Calculated properties

Task: estimate the GGA-PBE result for Zr4CdAlC2 [#187].
Answer: ΔEf -0.65 eV atom⁻¹

Task: estimate the PBE+D3 result for a sheet of Sb2SSeI2 (-3% biaxial strain in its plane).
Answer: ionization potential 6.01 eV

Task: estimate the PET-OMat-S (machine-learned potential) result for wurtzite indium phosphide.
Answer: VRH shear modulus G 31.41 GPa, Hill-averaged Young's modulus 79.72 GPa, C11 102.1 GPa, C12 41.41 GPa, C13 27.72 GPa and C33 120.0 GPa
Measurements on InP (F-43m) find a shear modulus of 33 GPa and a Young's modulus of 86 GPa.

Q: What does DFT-LDA give for TiSiGe [C2/m] (+1.2% biaxial strain in the (001) plane)?
A: The V/N is 14.7 A^3/atom.

Q: What does GGA-PBE give for IrCoAl2 [#123]?
A: The density of states within about 0.2 eV of the Fermi energy is 0.289 states/eV per atom, the mean magnitude of the group velocity on the Fermi surface is 4.258 10⁵ m/s, the spin polarization around the Fermi energy is 26.36 % and the largest on-site spin moment is 0.300 μ_B.

Task: estimate the SevenNet-0+D3(BJ) (machine-learned potential) result for CuPt-type InGaAs2.
Answer: V/N 25.7 A^3/atom

Q: What does GGA-PBEsol give for lanthanum ferrite [#167] (no spin)?
A: The density of states within about 0.2 eV of the Fermi energy is 1.176 states/eV per atom and the energy difference E − E(FM start) is 411.2 meV per Fe atom.

Task: estimate the DFT-LDA result for SrAl2HfO6 [#123] (remark: doubtful: it includes the strain energy of another functional's geometry).
Answer: ΔEf -3.48 eV atom⁻¹

Task: estimate the GGA-PBEsol result for Ga3AlN4 [#8] (-3% uniaxial strain along [001]).
Answer: V/N 11.0 A^3/atom

Q: What does GGA-PBE give for Sc3InGaN5 [#160]?
A: The directionally averaged hole effective mass (harmonic mean) is 0.628 m₀.

Task: estimate the r²SCAN result for Zr2SiGeTe8 [#47].
Answer: density of states within about 0.4 eV of the Fermi energy 0.582 states/eV per atom

Task: estimate the vdW-DF-cx result for ZnSnO2 [#99] (remark: doubtful: it includes the strain energy of another functional's geometry).
Answer: ΔEf -1.21 eV atom⁻¹

Task: estimate the PET-MAD-S 1.6 (machine-learned potential) result for LaPt2Si2 [#129] (+2.4% shear strain between [001] and [110]).
Answer: elastic strain energy 2.052 meV/atom and stress in shear 1.480 GPa

Task: estimate the GGA-PBEsol result for Mg2GeSiN4 [#7].
Answer: directionally averaged hole effective mass (harmonic mean) 1.648 m₀

Task: estimate the GGA-PBEsol result for TiMoRu2 [P4/mmm].
Answer: density of states within about 0.2 eV of the Fermi energy 0.731 states/eV per atom, mean magnitude of the group velocity on the Fermi surface 4.541 10⁵ m/s, VRH shear modulus G 108.2 GPa, Hill-averaged Young's modulus 286.1 GPa, C11 443.4 GPa and C12 142.7 GPa

Task: estimate the GGA-PBE result for Hf3ZrO8 [#115].
Answer: V/N 11.3 A^3/atom

Q: What does AM05 give for InSn [#21]?
A: The ΔEf is 0.04 eV atom⁻¹.

Q: What does SevenNet-l3i5 (machine-learned potential) give for SiGe5N8 [R-3m]?
A: The VRH shear modulus G is 151.6 GPa, the Hill-averaged Young's modulus is 373.0 GPa, the C11 is 456.5 GPa, the C12 is 136.1 GPa, the C13 is 102.6 GPa and the C33 is 479.6 GPa.

Q: What does GGA-PBEsol give for α-aluminum arsenate (on the lattice of GaAsO4)?
A: The average distance from each atom to its closest neighbor is 1.715 Å and the average distance from the Al site to its 4 nearest neighbors is 1.763 Å.

Q: What does rev-vdW-DF2 give for GeSi7C4 [P3m1]?
A: The V/N is 13.0 A^3/atom.

Task: estimate the GGA-PBE result for Cd4S3Se [#8].
Answer: lattice parameter a 15.67 Å, unit-cell edge length b 4.247 Å, c-axis length 7.354 Å, mass density 4.803 g/cm³, average distance from each atom to its closest neighbor 2.584 Å and lattice angle β of the conventional cell 118.0 °

Task: estimate the r²SCAN result for LiPdGa2 [#123] (P4/mmm order with 33% unlike pairs).
Answer: density of states within about 0.4 eV of the Fermi energy 0.266 states/eV per atom and total energy with respect to the Fm-3m-ordered phase 67.56 meV/atom

Q: What does GGA-PBEsol give for chromia [#167] (-0.5% biaxial strain in the (11-20) plane)?
A: The V/N is 9.3 A^3/atom.
Measurements on unstrained Cr2O3 (R-3c) find a volume of 9.65 Å³/atom (diffraction).

Task: estimate the GGA-PBEsol result for WSnS4 [Imma].
Answer: density of states within about 0.4 eV of the Fermi energy 0.384 states/eV per atom, VRH shear modulus G 24.90 GPa and Hill-averaged Young's modulus 59.86 GPa

Q: What does DFT-LDA give for a sheet of Ta3VSe8?
A: The WF is 5.05 eV.

Task: estimate the PBEsol+U result for Pb2ZrTiO6 [Pmm2] (started as Pm).
Answer: calculated VBM–CBM gap 2.33 eV

Q: What does DFT-LDA give for Ga2PAs [#156]?
A: The calculated VBM–CBM gap is 0.65 eV.
In experiments on Ga2PAs (alloy, F-43m), the band gap is 2.0 eV (300 K).

Task: estimate the SevenNet-0 (machine-learned potential) result for Zn3S2Te [#119] (remark: without LO-TO splitting).
Answer: maximum zone-center phonon frequency (no LO-TO splitting) 271 1/cm

Q: What does PBE0 give for NaLiCu2Se2 [Immm] (+2% biaxial strain in the (001) plane)?
A: The calculated VBM–CBM gap is 2.67 eV.

Q: What does GGA-PBEsol give for TiTaAl2 [#38] (+1% biaxial strain in the (010) plane)?
A: The V/N is 16.3 A^3/atom.

Q: What does GW (G0W0@PBE) give for In2GaAlO6 [#187]?
A: The calculated VBM–CBM gap is 3.44 eV.

Q: What does GGA-PBEsol give for BaAuInAs2 [#156] (+1.5% uniaxial strain along [0001])?
A: The lattice parameter a is 4.440 Å, the c-axis length is 8.011 Å, the mass density is 7.271 g/cm³, the average distance from each atom to its closest neighbor is 2.775 Å, the shortest bond length from As to its first coordination sphere is 2.564 Å and the longest As bond length in the first coordination shell is 2.764 Å.